Calculated properties

| formula | symmetry | system | theory | remark | result | measured |
|---|---|---|---|---|---|---|
| B4 Ca1 Y1 | P6/mmm | - | DFT-r2SCAN | - | electrical resistivity at 300 K 32.4 μΩ cm | - |
| Ge1 Hf4 In1 N2 | P-6m2 | - | PET-OMat-S (machine-learned potential) | - | E_form -1.10 eV/atom | - |
| Re2 V1 | I4/mmm | - | DFT-PBEsol | - | atomic volume 13.9 Å³/atom | - |
| Ge1 Ir4 Si1 | P4mm | - | DFT-PBEsol | - | D(E) averaged from about 0.2 eV below to about 0.2 eV above EF 1.040 states/eV per atom; unscreened plasma energy averaged over polarisation directions 3.500 eV; ωp (basal plane) 3.456 eV; ωp ∥ c 3.584 eV; product of resistivity and electron mean free path, averaged over directions 11.04 10⁻¹⁶ Ω m²; ρλ perpendicular to the c-axis 10.43 10⁻¹⁶ Ω m² | - |
| C40 titanium disilicide | P6₂22 | - | DFT-r2SCAN | without LO-TO splitting | highest phonon wavenumber at q = 0 (without LO–TO splitting) 394 cm^-1 | - |
| Br1 H4 I1 Li1 Na1 O2 | Pm | under 4 GPa | SCAN+rVV10 | - | atomic volume 13.3 Å³/atom | - |
| barium monoselenide | P6₃/mmc | - | DFT (LDA) | - | atomic volume 33.9 Å³/atom | BaSe (Fm-3m): volume 35.94 Å³/atom (diffraction) |
| L10 MnPd | P4/mmm | +1% biaxial strain in the (001) plane, other dimensions held | DFT-r2SCAN | - | D(E) averaged from about 0.4 eV below to about 0.4 eV above EF 0.322 states/eV per atom; highest phonon frequency at q = 0 for the cell used in the calculation 203.3 cm^-1; maximum local spin moment 4.281 μ_B; ΔE vs. the undeformed cell 2.496 meV atom⁻¹; mean in-plane normal stress in the tension-positive convention 2.615 GPa | unstrained MnPd (CuAuI type, P4/mmm): ordered moment 4.4 μB (for Mn, 298 K, neutron diffraction) |
| Ca1 F6 K1 Sc1 | P-6 | - | DFT-HSE06 | - | lowest q = 0 optical phonon frequency ν_opt (minus sign if imaginary) 70.03 cm^-1 | - |
| iron(III) phosphide | Cmcm | - | DFT-PBEsol | - | atomic volume 10.7 Å³/atom | FeP (Pna21): volume 11.65 Å³/atom (diffraction) |
| Al4 Ga1 P1 Sb4 | R3m | - | DFT-r2SCAN | - | theoretical direct gap Eg,dir 0.539 eV | - |
| Ag2 Cl6 Na1 Sc1 | R3 | +0.75% equibiaxial strain in (0001) | DFT-PBEsol | - | theoretical VBM–CBM gap 2.54 eV | - |
| Cd1 Mg2 Pt1 Sr1 | I4mm | - | DFT-PBEsol | - | bulk modulus K 49 GPa | - |
| Ge1 Mg2 Si1 Sr2 | P4mm | - | PET-MAD-S 1.6 (machine-learned potential) | - | bulk modulus K 44 GPa | - |
| O1 S1 Y1 | Cmce | - | DFT-PBEsol | without LO-TO splitting | highest phonon wavenumber at q = 0 (without LO–TO splitting) 569 cm^-1 | - |
| Al1 Cu1 Mo3 Nb3 | R3 | - | DFT-PBEsol | without LO-TO splitting | highest phonon wavenumber at q = 0 (without LO–TO splitting) 331 cm^-1 | - |